Calculated properties

When Bi$_{4}$Sr$_{4}$Rb$_{3}$K (I4mm, #107) (+2.4% (001) biaxial strain) is calculated with HSE06 (remark: without LO-TO splitting), the top zone-centre optical mode is 140 cm⁻¹.

When Co$_{4}$Mn$_{3}$Si (I4/mmm, #139) is calculated with r2SCAN, the magnetic moment is 1.63 μ_B/atom.

We ran PET-OMat-S (machine-learned potential) on ZnBe$_{2}$As$_{2}$ (P3m1, #156) and found that its B$_{0}$ is 57 GPa.

We ran r2SCAN on BeF2 (I-42d) and found that its average volume per atom is 12.5 Å3/atom. When BeF2 (P6222) is measured, the volume is 12.43 Å³/atom (diffraction).

When B$_{2}$Al$_{2}$NAs$_{2}$P (P1, #1) is calculated with SCAN (remark: doubtful: it includes the strain energy of another functional's geometry), the enthalpy of formation is -0.36 eV per atom.

When Sr2ScLaIr (P4/mmm) is calculated with HISS, the theoretical band gap is 0.00 eV.

When Cu2ZnSnSe4 (I-42m) is calculated with PET-OMAD-S (machine-learned potential), the average volume per atom is 22.6 Å3/atom. In the lab, it shows a volume of 22.93 Å³/atom (diffraction).

When NaBiF4 (P4/mmm) is calculated with SCAN, the theoretical band gap is 4.08 eV.

We ran PET-OMAD-S (machine-learned potential) on Sn$_{3}$Ge$_{4}$C (P3m1, #156) (uniaxial strain ∥ [0001]: +2%, transverse dimensions constant) and found that its lowest optical-branch frequency at the BZ center (negative for an imaginary mode) is 28.74 cm⁻¹.

We ran LDA on tantalum tetratelluride (TaTe$_{4}$) (P4/mcc, #124) (uniaxial strain ∥ [001]: +1.6%) and found that its E$_{strain}$ is 1.876 meV atom⁻¹ and its uniaxial stress (+ tensile, − compressive) is 1.552 GPa.

When InZnTi$_{4}$N$_{2}$ (P$\bar{6}$m2, #187) (uniaxial strain ∥ [1$\bar{1}$00]: -1%) is calculated with PET-MAD-S 1.6 (machine-learned potential), the lowest optical-branch frequency at the BZ center (negative for an imaginary mode) is 78.19 cm⁻¹.

We ran HISS+SOC on AuRb$_{2}$H$_{5}$ (I4mm, #107) (+3.6% biaxial strain parallel to (001), zero out-of-plane strain) and found that its theoretical E$_{g}$^dir is 2.955 eV, its E$_{strain}$ is 4.515 meV atom⁻¹ and its avg. in-plane stress (+ = tension) is 0.940 GPa.

When Sr$_{4}$BaN$_{2}$S$_{2}$ (C2/m, #12) is calculated with HSE06, the v$_{L}$ (polycrystal) is 4.504 km s⁻¹, the transverse sound velocity v$_{t}$ of the polycrystalline aggregate is 2.466 km s⁻¹ and the Debye temperature from elastic constants is 276.2 K.

We ran LDA on PtNO$_{2}$F$_{6}$ (Cmmm, #65) and found that its magnetic moment is 0.10 μ_B/atom.

When PdIrYLa (F$\bar{4}$3m, #216) is calculated with SCAN, the DOS near E$_{F}$ (about ±0.2 eV) is 0.531 states/eV per atom and the average Fermi velocity is 6.074 10⁵ m/s.

We ran PET-OMAD-S (machine-learned potential) on B8 barium oxide (initial symmetry P63/mmc) and found that its Debye temperature from elastic constants is 258.7 K. Experiment gives BaO (NaCl type, Fm-3m) a Debye temperature of 291 K (from elastic constants).

When BaCa2O3 (Immm) is calculated with PBEsol, the lowest optical-branch frequency at the BZ center (negative for an imaginary mode) is -144.9 cm⁻¹, the direction-averaged optical dielectric constant is 4.024 and the directionally averaged long-wavelength refractive index is 2.006.

We ran AM05 on Bi$_{6}$Ag$_{3}$Pt$_{2}$Ni (R$\bar{3}$, #148) and found that its average volume per atom is 23.3 Å3/atom.

When Hg$_{3}$Cd$_{4}$MgTe$_{8}$ (P3m1, #156) is calculated with PBEsol, the isotropic shear modulus μ (Hill approximation) is 13.00 GPa, the Young's modulus (Voigt–Reuss–Hill average) is 35.23 GPa, the C11 is 59.36 GPa, the C12 is 34.47 GPa, the C13 is 27.02 GPa and the C33 is 68.14 GPa.

We ran PBEsol on Au3AgCu2 (P4/mmm) and found that its lowest optical-branch frequency at the BZ center (negative for an imaginary mode) is 49.74 cm⁻¹.

We ran r2SCAN on Bi$_{2}$CuLa (P4/nmm, #129) and found that its lowest optical-branch frequency at the BZ center (negative for an imaginary mode) is 18.44 cm⁻¹.

We ran PBEsol on Sc2NiZnSi2 (Pmm2) (remark: doubtful: it relaxed to a cell whose proportions differ from the given one's by over 8%) and found that its lowest optical-branch frequency at the BZ center (negative for an imaginary mode) is 115.3 cm⁻¹.

When CaNa$_{2}$GeCl$_{6}$ (R3, #146) (-0.75% (0001) biaxial strain) is calculated with PBEsol, the lowest optical-branch frequency at the BZ center (negative for an imaginary mode) is 76.79 cm⁻¹, the direction-averaged optical dielectric constant is 3.334, the directionally averaged long-wavelength refractive index is 1.826 and the signed birefringence (n$_{ε}$ − n$_{ω}$) is 0.013.

When TaO (P4/nmm) is calculated with optB88-vdW, the average volume per atom is 11.5 Å3/atom. As measured, TaO (Fm-3m) has a volume of 10.50 Å³/atom (diffraction).

We ran r2SCAN on Pd$_{2}$CuV (P4/mmm, #123) (remark: doubtful: the cell and its end members may not have kept one structure) and found that its formation energy referenced to the P4/mmm phases of VCu$_{3}$ and VPd$_{3}$ is -67.25 meV atom⁻¹.

We ran rev-vdW-DF2 on yuanjiangite (SnAu) (uniaxial strain ∥ [0001]: +1%, transverse dimensions constant) and found that its DOS near E$_{F}$ (about ±0.2 eV) is 0.343 states/eV per atom, its average Fermi velocity is 11.44 10⁵ m/s, its E$_{strain}$ is 1.167 meV atom⁻¹ and its uniaxial stress (+ tensile, − compressive) is 1.340 GPa.

When RhSrGe$_{3}$ (I4mm, #107) (under 7.5 GPa pressure) is calculated with rev-vdW-DF2, the DOS near E$_{F}$ (about ±0.2 eV) is 0.327 states/eV per atom.

We ran rVV10 on AsP7S12 (P1) and found that its m$_{h}$* (harmonic average over directions) is 1.434 m_0, its isotropic shear modulus μ (Hill approximation) is 11.69 GPa, its Young's modulus (Voigt–Reuss–Hill average) is 29.57 GPa, its highest Γ-point phonon frequency of the simulation cell is 476.0 cm⁻¹, its formation energy referenced to the P21/c phases of As$_{2}$S$_{3}$ and P$_{2}$S$_{3}$ is -0.291 meV atom⁻¹ and its Poisson's ratio (Hill) is 0.265.

We ran optB88-vdW on Ru$_{2}$Al$_{3}$ (P$\bar{3}$m1, #164) and found that its enthalpy of formation is -0.49 eV per atom.

When Sn$_{2}$Ti$_{2}$TeS$_{3}$Se$_{4}$ (P1, #1) is calculated with HSE06, the theoretical band gap is 1.23 eV.

When chalcopyrite silver aluminium selenide (under 2 GPa pressure) is calculated with PBEsol, the average volume per atom is 23.3 Å3/atom. Experiment gives AgAlSe2 (I-42d) at ambient pressure a volume of 23.83 Å³/atom (diffraction).

We ran PBEsol on WTa$_{3}$N$_{4}$ (P$\bar{6}$m2, #187) and found that its lowest optical-branch frequency at the BZ center (negative for an imaginary mode) is 99.15 cm⁻¹.